First-principles data

HSE06 hybrid DFT run on rhombohedral NiBaSe2O8 [R-3], Vac_O[0] (3-fold site), periodic cell with 36 atoms finished: average outward displacement of the defect's nearest neighbors = -0.212 Å, displacement d_max of the most displaced host atom = 0.540 Å
DFT (PBEsol) run on Pt3In2Sb [Cmcm], (010) surface, 7.1 Å film finished: γ_surf = 1.0 J/m^2
DFT (PBEsol) run on tetragonal SnHgCu2Te4 [I-42m], I_Te, sublattice concentration 1/16 finished: ΔE_sub = 0.1 eV
r2SCAN0 run on orthorhombic CuGeO3 [Pmma], Zn_Cu, sublattice concentration 1/6 (remark: not the ground state) finished: theoretical largest E_g near the Fermi energy = 4.449 eV, theoretical E_gap (HOMO-LUMO) = 4.449 eV, cell spin magnetic moment = 5 μB, largest single-site spin moment (m_max) = 0.809 μB [measured: undoped CuGeO3 (Pmma): optical gap 3.5 eV (roughly, at an unstated temperature, from the absorption edge)]
HSE06 hybrid DFT run on BaAl2Si2 [I4/mmm], (101) surface, 12.0 Å film finished: theoretical band gap = 0.0 eV
r2SCAN meta-GGA run on tetragonal InAu12Mg3 [P4/mmm], Cd_Au (site 4 of 5), sublattice concentration 1/24 finished: ΔE_sub = 0.1 eV
PET-OMat-S (machine-learned potential) run on orthorhombic GeSi7 [Pmn21], Sn_Ge, sublattice concentration 1/4 finished: ΔE_sub = 0.5 eV
HSE06 hybrid DFT run on monoclinic Fe2Ba2LiN3 [C2/c], C_N (6-fold site), sublattice concentration 1/12 finished: cell spin magnetic moment = 1 μB, largest single-site spin moment (m_max) = 2.769 μB
r2SCAN meta-GGA run on BaCuZnAl [R3m], Si substituting for Al, 1 in 8 finished: length of lattice vector a = 4.335 Å, lattice constant c = 17.55 Å, ⟨d_NN⟩ (dopant site, 6-fold coordination) = 2.525 Å, volumetric strain based on volume per atom = -0.898 %
r2SCAN meta-GGA run on RbNbS3 [Cmc21], (010) surface, 6.1 Å film finished: E_vac − E_CBM = 4.4 eV
DFT-LDA run on hexagonal In2RuHf6 [P-62m] finished: density of electronic states g(E) within roughly 0.4 eV on either side of the Fermi level = 1.059 states/eV per atom
DFT (PBEsol) run on famatinite-type Cu3SbSe4, Ta_Sb, sublattice concentration 1/4 finished: density of electronic states g(E) within roughly 0.4 eV on either side of the Fermi level = 0.362 states/eV per atom
MACE-MPA-0 (machine-learned potential) run on trigonal GaSiO3 [P-31m] finished: formation energy per atom = -2.4 eV/atom
BLYP run on tetragonal MnKCl3 [P4/mbm] (remark: not the ground state) finished: largest single-site spin moment (m_max) = 4.624 μB [measured: MnKCl3 (β, Pnma): ordered moment 3.78 μB (for Mn, spiral magnetic structure)]
r2SCAN meta-GGA run on (11-20)-oriented hexagonal Ga2Cu4ZrSc surface [P-6m2], d_slab = 10.4 Å finished: γ_surf = 1.8 J/m^2
vdW-DF run on (101)-oriented tetragonal Li6S2Se surface [I4/mmm], d_slab = 15.8 Å finished: E_vac − E_CBM = 1.4 eV